First-principles data

Measurements on unstrained Sr3V2O8 (rhombohedral, R-3m) find an optical gap of 3.85 eV (fundamental absorption boundary, optical absorption). Calculations on Sr3V2O8 in R-3m, no. 166 ((10-10)-plane biaxial strain: +3%) with r²SCAN-L yield a calculated band gap of 3.66 eV.
With r²SCAN+SOC, we obtain for TlGa2Al3As6 in P3m1 a calculated band gap of 0.30 eV.
With GAM, we obtain for NaIn3P2Te2 in P-4m2 a calculated band gap of 0.23 eV.
Calculations on Cu2CaGeTe4 in I-42m (-2.4% biaxial strain in the (100) plane, other dimensions held) with DFT (LDA) yield a calculated band gap of 0.48 eV.
Measurements on SrGa2O4 (phase not stated) find an optical gap of 4.7 eV (optical absorption). With DFT-HSE06, we obtain for SrGa2O4 in Pnma, no. 62 a calculated band gap of 4.71 eV.
In experiments on AgAlS2 (I-42d), the band gap is 3.19 eV (single crystal, 300 K, thermoreflectance). Calculations on AgAlS2 in R-3m with GW (G0W0@HSE06) yield a calculated band gap of 3.04 eV.
Calculations on YK2BiSeS3 in Pm, no. 6 (same cell size and shape as YTl2BiSeS3) with r²SCAN+rVV10 yield a calculated band gap of 2.42 eV.
Calculations on NbSe in P63/mmc, no. 194 (same cell size and shape as NbS) with r²SCAN+SOC yield a calculated band gap of 0.00 eV.
Calculations on Ag2InGaSeTe3 in P1 with DFT-r2SCAN yield a calculated band gap of 0.63 eV.
With HSE12s, we obtain for In3AlPN3 in P3m1, no. 156 a calculated band gap of 0.00 eV.
Calculations on CsNaH2 in R3m with mBEEF yield a calculated band gap of 3.35 eV.
With DD-RSH-CAM, we obtain for B3As2Sb in I-4m2 (+1% biaxial strain in the (001) plane) a calculated band gap of 1.37 eV.
Calculations on CuNb2Sb3 in P-4m2, no. 115 with PBEsol+DMFT yield a calculated band gap of 0.00 eV.
With DFT (LDA), we obtain for Y3PdAl3Si2 in P-62m, no. 189 a calculated band gap of 0.00 eV.
Calculations on BaNi2Ga2 in C2/m, no. 12 with DFT-r2SCAN yield a calculated band gap of 0.00 eV.
Calculations on Ti4RhAg in P4/mmm, no. 123 with DFT-r2SCAN yield a calculated band gap of 0.00 eV.